Simulation summary

Calculations on C24H20Si (P-421c) with r²SCAN+D3(BJ)-ATM yield a volume per atom of 10 Å³/atom. Measurements on it find a volume of 10.29 Å³/atom (293 K, diffraction).
Calculations on COTe (R3m, #160) with PET-OMat-S+D3(BJ) (machine-learned potential) yield a volume per atom of 26 Å³/atom.
Calculations on Hf$_{3}$Zr$_{2}$N$_{4}$ (hafnium zirconium nitride) (C2/m, #12) with MACE-MPA-0 (machine-learned potential) yield a volume per atom of 13 Å³/atom.
Calculations on intermetallic VRh (P4/mmm, #123) ([100] axis strained uniaxially by -1%) with HSE yield a volume per atom of 13 Å³/atom. In the lab, unstrained VRh (P4/mmm) shows a volume of 13.58 Å³/atom (diffraction).
With LDA, we obtain for Ba$_{2}$PtHgN (barium platinum mercury nitride) (P4/mmm, #123) a volume per atom of 25 Å³/atom.
Calculations on Zn$_{2}$Ge$_{2}$PAs$_{3}$ (P1, #1) (C2 ordered phase) with GGA-PBEsol yield a volume per atom of 22 Å³/atom.
Calculations on NiSeS (P2$_{1}$3, #198) with LDA yield a volume per atom of 15 Å³/atom.
Calculations on In3Ga3P5As (P3m1) (+2% uniaxial strain along [1-100]) with GGA-PBEsol yield a volume per atom of 23 Å³/atom.
Calculations on anatase TiO$_{2}$ (I4$_{1}$/amd, #141) with Buckingham (force field) yield a volume per atom of 11 Å³/atom. Experimentally, TiO2 (I41/amd) has a volume of 11.17 Å³/atom (diffraction).
Calculations on Al$_{4}$CO$_{4}$ (Cmc2$_{1}$, #36) with MACE-MPA-0 (machine-learned potential) yield a volume per atom of 13 Å³/atom. When it is measured, the volume is 12.46 Å³/atom (diffraction).
With MACE-MPA-0 (machine-learned potential), we obtain for HoGa2 (Fd-3m) a volume per atom of 20 Å³/atom. Experimentally, HoGa2 (P6/mmm) has a volume of 20.51 Å³/atom (diffraction).
With MACE-MPA-0 (machine-learned potential), we obtain for In$_{3}$BNAs$_{3}$ (R3m, #160) a volume per atom of 24 Å³/atom.
With GGA-PBEsol, we obtain for intermetallic CoNiCu (P3m1, #156) a volume per atom of 11 Å³/atom.
Calculations on Y$_{5}$Ti$_{3}$N$_{8}$ (yttrium titanium nitride) (R$\bar{3}$m, #166) with HSE yield a volume per atom of 12 Å³/atom.
With r²SCAN, we obtain for rhombohedral Al4C3 (R-3m) a volume per atom of 11 Å³/atom. Experimentally, it has a volume of 11.42 Å³/atom (diffraction).
With r²SCAN+D3(BJ), we obtain for CBrN (Pmmn, #59) a volume per atom of 22 Å³/atom.
With rev-vdW-DF2, we obtain for HfTiBr$_{6}$ (hafnium titanium bromide) (P$\bar{3}$1m, #162) a volume per atom of 29 Å³/atom.
Calculations on intermetallic CdZr$_{2}$Mo (P4/mmm, #123) with vdW-DF-C09 yield a volume per atom of 20 Å³/atom.
Calculations on InSe (I4/mmm) with r²SCAN yield a volume per atom of 25 Å³/atom.
Calculations on intermetallic CaAuIn (Pnma, #62) (under 2 GPa pressure) with PET-OMAD-S (machine-learned potential) yield a volume per atom of 23 Å³/atom. As measured, CaAuIn (Pnma) at ambient pressure has a volume of 23.72 Å³/atom (diffraction).
Calculations on SrLi$_{2}$Y$_{3}$S$_{6}$ (strontium lithium yttrium sulfide) (C2/m, #12) with HSE yield a volume per atom of 22 Å³/atom.
With GGA-PBEsol, we obtain for Y$_{2}$ScInO$_{6}$ (yttrium scandium indium oxide) (R$\bar{3}$, #148) a volume per atom of 13 Å³/atom.
With GGA-PBEsol, we obtain for AgZnNbO$_{4}$ (silver zinc niobium oxide) (I$\bar{4}$, #82) a volume per atom of 16 Å³/atom.
Calculations on Cs₃RbK₂Sb₂ (#156) with GGA-PBEsol yield a volume per atom of 48 Å³/atom.